Compound  Space group  System  Functional  Remark  Result  experiment
Mg4Sb2O  I4/mmm  -  DFT (PBE)  -  E_f -1.0 eV per atom  -
CoPtNi2Al4  I4/mmm  -  revPBE  doubtful: it includes the strain energy of another functional's geometry  E_f -0.7 eV per atom  -
rutile IrO2  -  -4.5% (001) biaxial strain  DFT (PBE)  -  unit-cell parameter a 4.336 angstrom; lattice constant c 3.278 angstrom; ρ 12.08 g cm⁻³; mean NN distance 1.923 angstrom; minimum first-shell distance around Ir 1.923 angstrom; distance from iridium to the furthest atom in its first coordination sphere 1.998 angstrom  unstrained IrO2 (P42/mnm): a = 4.498 Å (powder, X-ray diffraction), density 11.7 g/cm³
beta-tin Si  -  -  DFT (LDA)  -  electronic density of states near the Fermi level (within about 0.2 eV) 0.363 states/eV per atom; average band velocity magnitude at EF 12.56 10⁵ m/s  -
MoWCO  P3m1  -  PET-OMAD-S (machine-learned potential)  without LO-TO splitting  highest-frequency Γ mode without LO–TO splitting 797 cm⁻¹  -
TaNb3Co8  R3m  -  PET-OMat-S (machine-learned potential)  -  elastic modulus C44 105.5 GPa; Voigt-Reuss-Hill Poisson ratio ν_VRH 0.269; speed of sound (longitudinal, polycrystalline) 5.921 km s⁻¹; polycrystalline shear wave velocity 3.330 km s⁻¹; elastic Debye temperature θD 473.5 K  -
ordered PbZr0.5Ti0.5O3  Amm2  -1.5% (001) biaxial strain  DFT (r2SCAN)  -  theoretical band gap 2.7 eV  -
RuTaO4  Cmmm  -  LDA (VWN)  -  net spin moment 0.1 μB per atom  -
WTe2  -  sheet, -1.6% uniaxial strain in its plane, at right angles to a shortest lattice vector  DFT (PBEsol)  -  mean NN distance 2.698 angstrom; thickness excluding van der Waals radii 3.641 angstrom; minimum first-shell distance around W 2.698 angstrom; distance from tungsten to the furthest atom in its first coordination sphere 2.708 angstrom; in-plane strain perpendicular to the loading direction 0.260 %  -
SrPbO3  P3m1  -  PW91  doubtful  electronic density of states near the Fermi level (within about 0.2 eV) 0.063 states/eV per atom  -
Ag2GaFeTe4  I-4  -  DFT (LDA)  -  net spin moment 0.4 μB per atom  -
GeSi7  C2/m  -  Tersoff (force field)  -  cell volume per atom 20 Å³ per atom  -
K2AgFeF6  Fm-3m  fixed K2AgTlF6 cell  DFT (PBEsol)  -  net spin moment 0.5 μB per atom  -
layered LiCoO2  R-3m  +4.5% axial strain in the [0001] direction  DFT (PBEsol)  -  lowest zone-center optical phonon frequency (negative if imaginary) 203.2 cm⁻¹  -
B6O  R-3m  -  r²SCAN+rVV10  -  cell volume per atom 7 Å³ per atom  volume 7.37 Å³/atom (diffraction)
c-In2O3  -  -  DFT (r2SCAN)  -  cell volume per atom 13 Å³ per atom  volume 12.94 Å³/atom (diffraction)